DFT results

Compound & Symmetry & System & Theory & Result & experimental value \\
\hline
vanadyl molybdate & P4/n & - & r2SCAN+U+rVV10 & largest atom-resolved magnetic moment 0.67 Bohr magnetons; magnetisation μ$_{0M}$ 0.00 T; energy of the lowest non-ferromagnetic order relative to the ferromagnetic state -8 meV per magnetic atom & ordered moment 0.41 μB (for V, 2 K, neutron powder diffraction) \\
BInNNbO$_{3}$ & P3 & - & DFT-r2SCAN & magnetization M 0.00 μB/atom & - \\
C$_{6}$CdTe$_{4}$TlZr$_{12}$ & P3 & - & DFT-r2SCAN & magnetization M 0.00 μB/atom & - \\
Co2NiGa3 & P-3m1 & neutral Ni vacancy & DFT-r2SCAN & vacancy-induced change in total magnetic moment -0.56 Bohr magnetons & - \\